Relaxed structures from a DFT study of Mo on Zr's site in ZrO2 (P21/c)

They can include metastable forms and reference structures, such as a clean host or a free molecule. Learned potentials proposed many of the starting structures, and made any amorphous part.

A periodic cell (MoO48Zr23, charge +2), relaxed in r2SCAN with forces of up to 0.17 eV/Å left:
72
Lattice="6.0144 -5.2253 -5.2696 6.0144 5.2253 -5.2696 3.4302 0 10.5104" pbc="T T T"
O 8.568 0.903 -7.104
Zr 10.253 -0.26 -6.791
Zr 7.378 2.373 -6.385
O 9.06 -1.765 -6.032
O 10.912 1.292 -5.429
O 6.252 -1.265 -5.162
O 11.402 -1.269 -5.157
O 6.326 4.107 -5.006
O 8.032 -3.617 -4.38
O 8.109 1.742 -4.449
Zr 9.838 2.802 -4.205
Zr 9.893 -2.379 -4.142
Zr 12.089 0.227 -3.766
Zr 6.918 0.212 -3.739
O 8.631 -0.927 -3.453
O 5.451 -3.964 -2.864
O 10.505 1.333 -2.787
O 5.349 1.346 -2.74
O 5.796 -1.373 -2.53
O 11.001 -1.351 -2.539
O 5.857 3.915 -2.52
O 7.604 -4.415 -1.91
O 12.835 0.901 -1.859
O 2.511 0.895 -1.795
O 7.676 0.859 -1.832
Zr 14.543 -0.194 -1.56
Zr 4.243 -0.205 -1.528
Zr 9.411 -0.221 -1.549
Zr 6.489 -2.807 -1.121
Zr 6.509 2.389 -1.116
O 8.226 -1.764 -0.85
O 3.06 -1.722 -0.797
O 8.226 3.492 -0.842
O 4.897 1.274 -0.107
O 10.068 1.273 -0.146
O 5.403 -1.274 0.104
O 10.547 -1.267 0.089
O 7.262 -3.515 0.749
O 7.237 1.741 0.799
O 12.408 1.72 0.768
Zr 8.967 -2.385 1.08
Zr 8.973 2.829 1.096
Zr 6.051 0.224 1.511
Zr 11.21 0.219 1.493
Mo 0.938 0.253 1.511
O 7.767 -0.887 1.805
O 12.92 -0.907 1.84
O 2.449 -0.817 1.762
O 7.792 4.351 1.808
O 9.623 -3.866 2.502
O 4.445 1.338 2.516
O 9.647 1.335 2.489
O 4.845 -1.336 2.711
O 10.115 -1.336 2.722
O 10.105 3.885 2.779
O 6.799 0.879 3.428
Zr 8.537 -0.199 3.713
Zr 3.392 -0.2 3.766
Zr 5.607 -2.827 4.138
Zr 10.749 -2.805 4.095
Zr 5.649 2.401 4.166
O 7.349 -1.729 4.429
O 7.423 3.488 4.464
O 4.058 1.267 5.138
O 9.222 1.306 5.13
O 9.255 -3.965 5.16
O 4.533 -1.266 5.381
O 6.384 1.751 6.081
Zr 8.088 -2.376 6.323
Zr 8.116 2.836 6.384
Zr 5.196 0.223 6.794
O 6.912 -0.873 7.073

A periodic cell (MoO48Zr23, atomic moments summing to 1.8 μB), relaxed in r2SCAN with forces of up to 0.19 eV/Å left:
72
Lattice="6.0144 -5.2253 -5.2696 6.0144 5.2253 -5.2696 3.4302 0 10.5104" pbc="T T T"
O 8.532 0.875 -7.081
Zr 10.265 -0.219 -6.798
Zr 7.354 -2.853 -6.351
Zr 7.347 2.401 -6.373
O 9.073 -1.753 -6.08
O 10.919 1.276 -5.393
O 11.402 -1.269 -5.165
O 6.252 -1.272 -5.147
O 6.291 3.979 -5.145
O 8.1 1.737 -4.456
O 8.089 -3.513 -4.444
Zr 9.81 -2.408 -4.168
Zr 9.813 2.846 -4.177
Zr 12.066 0.216 -3.752
Zr 6.916 0.222 -3.743
O 8.646 -0.87 -3.457
O 5.337 -3.9 -2.752
O 5.347 1.363 -2.753
O 10.499 1.35 -2.765
O 5.821 -1.345 -2.521
O 10.976 -1.346 -2.528
O 5.852 3.908 -2.538
O 7.651 -4.344 -1.912
O 2.527 0.874 -1.827
O 7.673 0.88 -1.827
O 12.836 0.885 -1.841
Zr 4.251 -0.214 -1.531
Zr 9.402 -0.219 -1.542
Zr 14.568 -0.219 -1.544
Zr 6.478 -2.826 -1.118
Zr 6.487 2.402 -1.115
O 3.077 -1.747 -0.827
O 8.218 -1.743 -0.83
O 8.214 3.508 -0.832
O 4.918 1.269 -0.125
O 10.064 1.27 -0.135
O 5.399 -1.269 0.11
O 10.544 -1.27 0.103
O 7.259 -3.518 0.769
O 7.248 1.737 0.795
O 12.39 1.738 0.795
Zr 8.973 -2.394 1.091
Zr 8.976 2.84 1.086
Zr 6.059 0.226 1.51
Zr 11.207 0.218 1.515
Mo 0.883 0.226 1.564
O 2.568 -0.852 1.778
O 7.776 -0.889 1.806
O 12.931 -0.884 1.809
O 7.782 4.341 1.811
O 9.631 -3.883 2.513
O 4.481 1.342 2.506
O 9.631 1.345 2.496
O 4.922 -1.336 2.731
O 10.113 -1.348 2.737
O 10.118 3.883 2.725
O 6.812 0.875 3.43
Zr 3.385 -0.208 3.711
Zr 8.546 -0.223 3.722
Zr 5.622 -2.833 4.148
Zr 5.633 2.394 4.15
O 7.362 -1.748 4.432
O 7.37 3.494 4.439
O 4.046 1.268 5.131
O 9.204 1.275 5.127
O 9.219 -3.991 5.192
O 4.535 -1.263 5.362
O 6.386 1.746 6.06
Zr 8.117 -2.401 6.356
Zr 8.131 2.863 6.35
Zr 5.206 0.226 6.772
O 6.929 -0.873 7.057

A periodic cell (MoO48Zr23, charge -2, atomic moments summing to 2 μB), relaxed in r2SCAN with forces of up to 0.30 eV/Å left:
72
Lattice="6.0144 -5.2253 -5.2696 6.0144 5.2253 -5.2696 3.4302 0 10.5104" pbc="T T T"
O 8.495 0.829 -7.049
Zr 10.283 -0.232 -6.807
Zr 7.344 -2.879 -6.352
Zr 7.344 2.407 -6.371
O 9.084 -1.784 -6.093
O 10.914 1.247 -5.371
O 11.41 -1.283 -5.164
O 6.267 -1.249 -5.159
O 6.233 3.984 -5.2
O 8.052 -3.48 -4.435
O 8.068 1.783 -4.424
Zr 9.776 -2.425 -4.18
Zr 9.851 2.82 -4.167
Zr 12.051 0.202 -3.756
Zr 6.914 0.22 -3.749
O 8.663 -0.838 -3.481
O 5.334 1.329 -2.767
O 5.26 -3.883 -2.728
O 10.477 1.331 -2.748
O 5.847 -1.365 -2.533
O 10.97 -1.353 -2.526
O 5.85 3.821 -2.529
O 7.683 -4.365 -1.752
O 2.516 0.828 -1.816
O 7.647 0.83 -1.8
O 12.801 0.849 -1.836
Zr 14.575 -0.204 -1.554
Zr 4.258 -0.24 -1.544
Zr 9.398 -0.231 -1.537
Zr 6.469 -2.845 -1.112
Zr 6.475 2.37 -1.106
O 3.101 -1.79 -0.845
O 8.238 -1.781 -0.85
O 8.229 3.451 -0.847
O 4.904 1.246 -0.126
O 10.051 1.256 -0.122
O 5.422 -1.28 0.091
O 10.551 -1.274 0.108
O 7.221 -3.471 0.831
O 7.231 1.742 0.821
O 12.381 1.732 0.809
Zr 8.973 -2.41 1.086
Zr 8.964 2.831 1.086
Zr 6.046 0.211 1.514
Zr 11.207 0.211 1.526
Mo 0.968 0.122 1.713
O 2.741 -0.866 1.794
O 7.803 -0.866 1.784
O 12.944 -0.881 1.797
O 7.788 4.354 1.784
O 9.658 -3.914 2.45
O 4.481 1.332 2.506
O 9.625 1.341 2.497
O 5.021 -1.368 2.734
O 10.106 -1.371 2.733
O 10.131 3.867 2.706
O 6.814 0.872 3.43
Zr 3.42 -0.244 3.723
Zr 8.543 -0.233 3.718
Zr 5.627 2.39 4.139
Zr 5.627 -2.856 4.152
O 7.324 -1.711 4.432
O 7.347 3.493 4.417
O 9.076 -3.848 4.988
O 4.062 1.262 5.127
O 9.193 1.273 5.118
O 4.535 -1.279 5.364
O 6.393 1.743 6.057
Zr 8.155 -2.437 6.333
Zr 8.14 2.859 6.325
Zr 5.23 0.209 6.756
O 6.951 -0.884 7.047

A periodic cell (MoO48Zr23, charge -1, atomic moments summing to 0.9 μB), relaxed in r2SCAN:
72
Lattice="6.0144 -5.2253 -5.2696 6.0144 5.2253 -5.2696 3.4302 0 10.5104" pbc="T T T"
O 8.503 0.844 -7.055
Zr 10.288 -0.214 -6.803
Zr 7.346 2.403 -6.365
Zr 7.372 -2.86 -6.349
O 9.087 -1.759 -6.095
O 10.92 1.266 -5.359
O 11.42 -1.269 -5.162
O 6.285 3.96 -5.171
O 6.271 -1.272 -5.147
O 8.118 -3.485 -4.463
O 8.085 1.755 -4.439
Zr 9.799 -2.412 -4.182
Zr 9.808 2.863 -4.163
Mo 6.866 -4.97 -3.682
Zr 6.923 0.223 -3.744
Zr 12.062 0.217 -3.743
O 8.667 -0.846 -3.464
O 5.348 1.352 -2.756
O 5.219 -3.873 -2.682
O 10.501 1.357 -2.746
O 5.838 -1.336 -2.521
O 10.983 -1.34 -2.517
O 5.849 3.874 -2.528
O 7.62 -4.37 -1.873
O 2.533 0.857 -1.833
O 7.674 0.87 -1.816
O 12.843 0.886 -1.836
Zr 4.256 -0.226 -1.534
Zr 9.404 -0.222 -1.537
Zr 14.582 -0.219 -1.538
Zr 6.467 -2.842 -1.12
Zr 6.485 2.4 -1.119
O 3.089 -1.763 -0.835
O 8.227 -1.758 -0.84
O 8.217 3.5 -0.828
O 4.93 1.263 -0.131
O 10.068 1.266 -0.127
O 5.411 -1.269 0.108
O 10.546 -1.272 0.111
O 7.259 -3.517 0.782
O 7.252 1.735 0.802
O 12.395 1.732 0.802
Zr 8.973 -2.403 1.088
Zr 8.977 2.842 1.085
Zr 6.059 0.226 1.512
Zr 11.214 0.217 1.529
O 7.781 -0.889 1.8
O 12.932 -0.884 1.807
O 2.617 -0.842 1.778
O 7.785 4.339 1.814
O 9.644 -3.892 2.499
O 4.488 1.348 2.51
O 9.625 1.347 2.498
O 10.109 -1.355 2.736
O 4.955 -1.333 2.741
O 10.13 3.879 2.715
O 6.818 0.876 3.432
Zr 3.376 -0.215 3.69
Zr 8.549 -0.231 3.723
Zr 5.633 -2.836 4.158
Zr 5.636 2.395 4.153
O 7.368 -1.746 4.434
O 7.361 3.502 4.44
O 4.051 1.264 5.125
O 9.2 1.263 5.126
O 9.208 -3.972 5.157
O 4.538 -1.266 5.358
O 6.392 1.745 6.06
Zr 8.149 2.874 6.349
Zr 8.152 -2.425 6.361
Zr 5.222 0.218 6.765
O 6.946 -0.881 7.049

A periodic cell (MoO48Zr23, charge +1, atomic moments summing to 0.9 μB), relaxed in r2SCAN with forces of up to 0.13 eV/Å left:
72
Lattice="6.0144 -5.2253 -5.2696 6.0144 5.2253 -5.2696 3.4302 0 10.5104" pbc="T T T"
O 8.56 0.9 -7.105
Zr 10.26 -0.24 -6.797
Zr 7.336 -2.825 -6.395
Zr 7.362 2.39 -6.372
O 9.066 -1.756 -6.047
O 10.923 1.28 -5.413
O 6.252 -1.273 -5.154
O 11.402 -1.274 -5.152
O 6.338 4.019 -5.074
O 8.124 1.7 -4.468
O 8.042 -3.566 -4.422
Zr 9.816 2.823 -4.187
Zr 9.864 -2.389 -4.148
Zr 12.085 0.221 -3.755
Zr 6.918 0.213 -3.741
O 8.629 -0.927 -3.441
O 5.416 -3.939 -2.807
O 10.507 1.337 -2.776
O 5.354 1.35 -2.747
O 5.807 -1.364 -2.522
O 10.99 -1.351 -2.531
O 5.847 3.91 -2.519
O 7.638 -4.374 -1.919
O 2.525 0.889 -1.81
O 7.683 0.874 -1.834
O 12.845 0.893 -1.848
Zr 4.249 -0.212 -1.529
Zr 9.41 -0.223 -1.542
Zr 14.568 -0.212 -1.542
Zr 6.483 -2.817 -1.114
Zr 6.499 2.394 -1.116
O 3.071 -1.733 -0.807
O 8.22 -1.748 -0.831
O 8.216 3.504 -0.827
O 4.904 1.272 -0.115
O 10.07 1.27 -0.139
O 5.4 -1.273 0.111
O 10.548 -1.271 0.097
O 7.268 -3.523 0.757
O 7.246 1.734 0.795
O 12.405 1.724 0.776
Zr 8.973 -2.389 1.086
Zr 8.976 2.836 1.095
Zr 6.058 0.223 1.512
Zr 11.211 0.221 1.506
Mo 0.936 0.264 1.537
O 2.487 -0.879 1.783
O 7.77 -0.895 1.812
O 12.923 -0.9 1.826
O 7.788 4.34 1.819
O 9.632 -3.873 2.508
O 4.466 1.338 2.51
O 9.64 1.341 2.496
O 4.884 -1.339 2.723
O 10.113 -1.338 2.731
O 10.116 3.884 2.752
O 6.808 0.877 3.428
Zr 3.391 -0.213 3.738
Zr 8.542 -0.21 3.72
Zr 5.619 -2.835 4.143
Zr 5.647 2.395 4.163
O 7.357 -1.739 4.434
O 7.402 3.493 4.456
O 4.054 1.266 5.132
O 9.215 1.288 5.131
O 9.246 -3.981 5.178
O 4.536 -1.266 5.372
O 6.393 1.745 6.07
Zr 8.102 -2.392 6.339
Zr 8.14 2.86 6.371
Zr 5.206 0.226 6.781
O 6.92 -0.881 7.07

A periodic cell (MoO48Zr23, charge -4), relaxed in r2SCAN with forces of up to 0.44 eV/Å left:
72
Lattice="6.0144 -5.2253 -5.2696 6.0144 5.2253 -5.2696 3.4302 0 10.5104" pbc="T T T"
O 8.477 0.804 -7.043
Zr 10.39 -0.217 -6.81
Zr 7.371 -2.918 -6.369
Zr 7.33 2.393 -6.363
O 9.094 -1.805 -6.069
O 10.866 1.24 -5.293
O 6.282 -1.265 -5.177
O 6.199 3.938 -5.222
O 11.406 -1.343 -5.11
O 8.006 -3.536 -4.499
O 8.063 1.756 -4.447
Zr 9.811 2.855 -4.159
Zr 9.705 -2.475 -4.147
Zr 12.034 0.198 -3.769
Zr 6.903 0.217 -3.749
O 8.631 -0.871 -3.445
Mo 6.949 -4.876 -3.107
O 5.319 1.316 -2.763
O 5.013 -3.796 -2.661
O 10.469 1.353 -2.734
O 5.87 -1.324 -2.556
O 10.928 -1.357 -2.497
O 5.918 3.775 -2.529
O 8.236 -3.639 -2.028
O 2.541 0.818 -1.864
O 7.681 0.909 -1.864
O 12.812 0.907 -1.894
Zr 4.266 -0.293 -1.555
Zr 9.386 -0.229 -1.513
Zr 14.571 -0.215 -1.546
Zr 6.516 -2.955 -1.216
Zr 6.452 2.346 -1.09
O 3.058 -1.783 -0.846
O 8.184 3.464 -0.776
O 8.147 -1.545 -0.671
O 4.902 1.208 -0.144
O 10.062 1.247 -0.118
O 5.379 -1.31 0.093
O 10.572 -1.29 0.126
O 7.324 -3.64 0.695
O 7.284 1.63 0.777
O 12.39 1.69 0.767
Zr 8.985 -2.424 1.056
Zr 8.966 2.824 1.084
Zr 6.062 0.154 1.503
Zr 11.242 0.202 1.55
O 12.962 -0.912 1.826
O 2.634 -0.849 1.75
O 7.739 4.275 1.839
O 7.744 -1.008 1.893
O 9.67 -3.951 2.424
O 4.616 1.321 2.444
O 9.625 1.313 2.493
O 10.108 -1.399 2.718
O 4.964 -1.343 2.738
O 10.119 3.854 2.703
O 6.885 0.895 3.405
Zr 3.201 -0.167 3.62
Zr 8.555 -0.273 3.725
Zr 5.598 -2.824 4.149
Zr 5.644 2.357 4.125
O 7.293 -1.685 4.471
O 7.29 3.544 4.455
O 9.052 -3.838 4.931
O 9.188 1.245 5.125
O 4.118 1.269 5.119
O 4.519 -1.31 5.383
O 6.441 1.695 6.03
Zr 8.185 -2.466 6.318
Zr 8.166 2.869 6.322
Zr 5.236 0.185 6.723
O 6.943 -0.935 7.052

A periodic cell (MoO48Zr23, charge -3, atomic moments summing to 1 μB), relaxed in r2SCAN with forces of up to 0.16 eV/Å left:
72
Lattice="6.0144 -5.2253 -5.2696 6.0144 5.2253 -5.2696 3.4302 0 10.5104" pbc="T T T"
O 8.511 0.836 -7.051
Zr 10.319 -0.233 -6.775
Zr 7.345 -2.915 -6.373
Zr 7.334 2.41 -6.355
O 9.073 -1.786 -6.054
O 10.872 1.235 -5.333
O 6.268 -1.259 -5.167
O 6.221 3.963 -5.177
O 11.377 -1.338 -5.113
O 8.012 -3.568 -4.501
O 8.083 1.74 -4.452
Zr 9.85 2.819 -4.171
Zr 9.71 -2.479 -4.132
Zr 12.046 0.182 -3.759
Zr 6.905 0.222 -3.747
O 8.622 -0.884 -3.438
Mo 7.036 -4.985 -3.213
O 5.183 -3.874 -2.762
O 5.331 1.325 -2.761
O 10.479 1.333 -2.749
O 5.849 -1.356 -2.55
O 10.926 -1.37 -2.498
O 5.837 3.811 -2.502
O 8.173 -3.66 -2.055
O 2.539 0.837 -1.861
O 7.679 0.909 -1.859
O 12.813 0.903 -1.885
Zr 4.259 -0.277 -1.552
Zr 9.383 -0.231 -1.512
Zr 14.569 -0.207 -1.529
Zr 6.513 -2.94 -1.176
Zr 6.457 2.349 -1.086
O 3.08 -1.787 -0.852
O 8.17 3.486 -0.779
O 8.146 -1.565 -0.682
O 4.902 1.21 -0.137
O 10.055 1.254 -0.126
O 5.399 -1.315 0.091
O 10.562 -1.282 0.124
O 7.302 -3.622 0.704
O 7.278 1.649 0.775
O 12.381 1.707 0.78
Zr 8.986 -2.414 1.063
Zr 8.97 2.829 1.087
Zr 6.069 0.159 1.504
Zr 11.23 0.205 1.539
O 2.676 -0.904 1.733
O 12.926 -0.923 1.843
O 7.739 4.276 1.847
O 7.755 -0.989 1.887
O 9.662 -3.94 2.429
O 4.598 1.31 2.451
O 9.639 1.323 2.498
O 4.983 -1.351 2.735
O 10.108 -1.386 2.728
O 10.112 3.866 2.72
O 6.886 0.907 3.399
Zr 3.225 -0.171 3.614
Zr 8.554 -0.258 3.729
Zr 5.599 -2.824 4.148
Zr 5.644 2.356 4.131
O 7.288 -1.677 4.471
O 7.301 3.547 4.467
O 9.047 -3.818 4.935
O 4.103 1.277 5.115
O 9.196 1.262 5.126
O 4.508 -1.302 5.381
O 6.435 1.694 6.028
Zr 8.156 -2.445 6.32
Zr 8.15 2.876 6.328
Zr 5.222 0.193 6.724
O 6.927 -0.927 7.057

A periodic cell (MoO48Zr23, charge -3, atomic moments summing to 1 μB), relaxed in r2SCAN with forces of up to 0.20 eV/Å left:
72
Lattice="6.0144 -5.2253 -5.2696 6.0144 5.2253 -5.2696 3.4302 0 10.5104" pbc="T T T"
O 8.464 0.821 -7.061
Zr 10.331 -0.19 -6.84
Zr 7.369 -2.867 -6.361
Zr 7.346 2.433 -6.39
O 9.113 -1.776 -6.111
O 10.89 1.277 -5.36
O 6.228 3.958 -5.262
O 11.442 -1.261 -5.176
O 6.303 -1.237 -5.201
O 8.079 1.805 -4.461
O 8.074 -3.43 -4.413
Zr 9.796 -2.404 -4.204
Zr 6.927 0.242 -3.779
Zr 12.062 0.24 -3.778
O 8.682 -0.807 -3.501
Mo 6.913 -4.823 -3.24
O 5.35 1.371 -2.788
O 10.489 1.377 -2.767
O 4.981 -3.784 -2.733
O 5.873 -1.292 -2.591
O 5.888 3.859 -2.561
O 10.972 -1.336 -2.546
O 2.545 0.862 -1.852
O 7.677 0.898 -1.853
O 12.821 0.867 -1.857
O 7.997 -4.165 -1.636
Zr 4.283 -0.234 -1.584
Zr 9.401 -0.215 -1.556
Zr 14.609 -0.19 -1.573
Zr 6.471 -2.925 -1.243
Zr 6.489 2.41 -1.144
O 3.085 -1.747 -0.878
O 8.233 3.499 -0.858
O 8.216 -1.675 -0.835
O 4.935 1.276 -0.17
O 10.058 1.277 -0.154
O 5.394 -1.243 0.045
O 10.574 -1.254 0.083
O 7.234 -3.476 0.81
O 7.267 1.746 0.769
O 12.371 1.752 0.759
Zr 8.975 -2.404 1.03
Zr 8.989 2.861 1.049
Zr 3.821 -2.34 1.067
Zr 6.085 0.218 1.46
Zr 11.229 0.233 1.51
O 7.828 -0.855 1.759
O 12.95 -0.873 1.773
O 2.686 -0.823 1.786
O 7.796 4.353 1.774
O 9.672 -3.902 2.428
O 4.554 1.349 2.452
O 9.626 1.366 2.465
O 10.117 -1.374 2.698
O 5.079 -1.348 2.675
O 10.154 3.89 2.656
O 6.853 0.894 3.389
Zr 3.45 -0.238 3.653
Zr 8.572 -0.224 3.683
Zr 5.648 -2.84 4.12
Zr 5.663 2.403 4.114
O 7.352 -1.7 4.387
O 7.338 3.536 4.396
O 9.114 -3.848 4.977
O 4.147 1.283 5.118
O 9.205 1.269 5.096
O 4.561 -1.264 5.317
O 6.451 1.749 6.023
Zr 8.179 -2.416 6.29
Zr 8.178 2.905 6.292
Zr 5.253 0.241 6.726
O 6.962 -0.867 7.012

A periodic cell (MoO48Zr23, charge -3, atomic moments summing to 1 μB), relaxed in r2SCAN with forces of up to 0.12 eV/Å left:
72
Lattice="6.0144 -5.2253 -5.2696 6.0144 5.2253 -5.2696 3.4302 0 10.5104" pbc="T T T"
O 8.502 0.811 -7.042
Zr 10.33 -0.214 -6.811
Zr 7.37 2.425 -6.363
Zr 7.37 -2.883 -6.346
O 9.11 -1.773 -6.1
O 10.91 1.248 -5.338
O 11.442 -1.267 -5.158
O 6.298 -1.248 -5.168
O 6.263 3.973 -5.2
O 8.097 -3.452 -4.411
O 8.091 1.777 -4.428
Zr 9.818 -2.399 -4.192
Zr 9.889 2.826 -4.18
Zr 6.937 0.224 -3.758
Zr 12.092 0.23 -3.741
O 8.695 -0.822 -3.484
O 5.361 1.353 -2.772
O 5.203 -3.848 -2.675
O 10.491 1.336 -2.722
O 5.857 -1.325 -2.561
O 10.995 -1.353 -2.526
O 5.891 3.835 -2.497
O 2.529 0.834 -1.833
O 7.659 0.808 -1.797
O 12.806 0.835 -1.8
Zr 4.259 -0.229 -1.568
Zr 9.426 -0.232 -1.533
Zr 14.6 -0.199 -1.531
O 7.53 -4.406 -1.372
Zr 6.428 -2.795 -1.097
Zr 6.503 2.366 -1.111
O 3.152 -1.825 -0.915
O 8.261 -1.789 -0.864
O 8.282 3.373 -0.882
O 10.073 1.246 -0.113
O 4.931 1.258 -0.143
O 10.577 -1.268 0.105
O 5.44 -1.242 0.068
O 12.407 1.734 0.812
O 7.241 1.765 0.828
O 7.17 -3.354 0.955
Zr 8.986 -2.423 1.078
Zr 8.999 2.844 1.07
Zr 6.063 0.211 1.517
Zr 11.237 0.219 1.53
O 2.747 -0.871 1.601
O 12.97 -0.881 1.798
O 7.859 -0.81 1.757
O 7.824 4.384 1.771
Mo 1.083 0.264 1.974
O 9.671 -3.912 2.448
O 4.493 1.35 2.482
O 9.656 1.36 2.498
O 5.077 -1.365 2.703
O 10.128 -1.379 2.728
O 10.147 3.882 2.712
O 6.837 0.876 3.426
Zr 3.232 -0.219 3.515
Zr 8.567 -0.23 3.706
Zr 5.628 -2.816 4.153
Zr 5.634 2.369 4.153
O 7.366 -1.724 4.409
O 7.362 3.496 4.417
O 9.117 -3.839 4.989
O 4.085 1.268 5.121
O 9.215 1.267 5.113
O 4.579 -1.319 5.391
O 6.427 1.743 6.051
Zr 8.19 -2.45 6.33
Zr 8.187 2.891 6.316
Zr 5.228 0.202 6.716
O 6.978 -0.865 7.01

A periodic cell (MoO48Zr23, charge -4), relaxed in r2SCAN with forces of up to 0.52 eV/Å left:
72
Lattice="6.0144 -5.2253 -5.2696 6.0144 5.2253 -5.2696 3.4302 0 10.5104" pbc="T T T"
O 8.49 0.806 -7.035
Zr 10.343 -0.208 -6.796
Zr 7.372 -2.891 -6.381
Zr 7.349 2.432 -6.363
O 9.102 -1.781 -6.127
O 10.862 1.271 -5.305
O 6.215 3.912 -5.267
O 6.306 -1.262 -5.182
O 11.399 -1.298 -5.151
O 8.07 -3.468 -4.508
O 8.058 1.813 -4.405
Zr 4.795 -2.469 -4.175
Zr 9.765 -2.427 -4.187
Zr 6.923 0.216 -3.755
Zr 12.099 0.252 -3.803
O 8.686 -0.813 -3.5
Mo 7.107 -4.761 -3.135
O 5.361 1.374 -2.771
O 10.474 1.359 -2.728
O 5.134 -3.822 -2.628
O 5.868 -1.298 -2.567
O 10.983 -1.335 -2.534
O 5.901 3.87 -2.528
O 2.548 0.832 -1.863
O 7.647 0.792 -1.786
O 12.788 0.829 -1.823
Zr 4.282 -0.244 -1.57
Zr 14.582 -0.204 -1.554
Zr 9.438 -0.215 -1.548
Zr 6.512 -2.857 -1.098
Zr 6.513 2.399 -1.122
O 7.244 -4.725 -1.012
O 3.111 -1.79 -0.887
O 8.305 -1.82 -0.871
O 8.342 3.322 -0.928
O 4.937 1.256 -0.155
O 10.084 1.246 -0.119
O 10.59 -1.253 0.103
O 5.421 -1.247 0.059
O 12.421 1.729 0.792
O 7.235 1.787 0.821
O 7.164 -3.278 1.028
Zr 9.011 2.848 1.045
Zr 8.995 -2.404 1.088
Zr 3.824 -2.339 1.109
Zr 6.054 0.217 1.507
Zr 11.252 0.235 1.527
O 2.713 -0.762 1.638
O 7.867 -0.77 1.735
O 7.831 4.392 1.738
O 12.975 -0.873 1.793
O 9.677 -3.912 2.44
O 4.535 1.361 2.479
O 9.655 1.373 2.49
O 10.121 -1.372 2.712
O 5.022 -1.331 2.708
O 10.147 3.89 2.694
O 6.84 0.88 3.427
Zr 3.131 -0.097 3.558
Zr 8.563 -0.229 3.699
Zr 5.622 -2.801 4.129
Zr 5.625 2.385 4.137
O 7.376 -1.733 4.383
O 7.325 3.507 4.405
O 9.111 -3.873 4.981
O 9.203 1.241 5.116
O 4.056 1.287 5.115
O 4.615 -1.324 5.409
O 6.419 1.745 6.038
Zr 8.185 2.899 6.314
Zr 5.245 0.192 6.712
O 6.991 -0.879 7.005
